NaYTe2 (R-3m) was studied in HSE06, where its calculated least direct gap equals 2.98 eV and its calculated band gap with spin-orbit coupling equals 1.54 eV. Within r²SCAN, hexagonal ZrO is found to have a volume of 12.9 Å³/atom. In experiments on ZrO (Fm-3m), the volume is 12.33 Å³/atom (diffraction). Within r²SCAN, the (001) surface of Th8Zn5Ga3Si10 (Amm2) is found to have an adsorption energy of whole H2 in r2SCAN of -0.12 eV. Within HSE06, Ba3AcMnFeTi2O12 (I41/amd) is found to have a calculated least direct gap of 3.12 eV. Ca2TbAu2As2 (R-3m) was studied in r²SCAN, where its formation energy equals -1.07 eV/atom. a (110)-oriented LaNi2B2C surface (I4/mmm) (no spin) was studied in r²SCAN, where its work function equals 3.43 eV. Within r²SCAN, Ni2AlP (P21/c) (remark: −1.63 eV and −1.82 eV on other faces) is found to have an adsorption energy of F by r2SCAN of -2.23 eV. Within r²SCAN, Sc2Se (P4/nmm) is found to have a formation energy of -1.08 eV/atom. An interstitial H atom in YBi2Cu3O3Se3 (Pmmn) was studied in r2SCAN, against HSE06's band edges, where its defect's donor level, below the conduction-band bottom equals 0.75 eV, its defect's acceptor level, above the valence-band top equals 1.03 eV, its defect's deepest level, from the nearer band edge equals 0.75 eV and its formation energy of interstitial H⁺ at the valence-band top equals 1.02 eV. Within r2SCAN+rVV10, La2MnN3 (Immm) is found to have a net magnetic moment of 0.00 μB/atom. Within r²SCAN, La2NiCu2 (C2/m) is found to have a bulk modulus of 63 GPa. Within r²SCAN, a (12-2)-oriented Mg11HfBeSi11As24 surface (P1) is found to have a surface energy of 0.75 J/m2. AuV13Mo14O77 (R3) was studied in HSE06, where its calculated band gap with spin-orbit coupling equals 2.34 eV. Within r2SCAN+U, CuTaO3 (R-3c) is found to have a bulk modulus of 225 GPa. Within HSE06, K2Pd3Se4 (Fmmm) is found to have a calculated band gap of 1.46 eV. Mn2CrTaO6 (R32) was studied in r2SCAN+U, where its formation energy equals -2.49 eV/atom.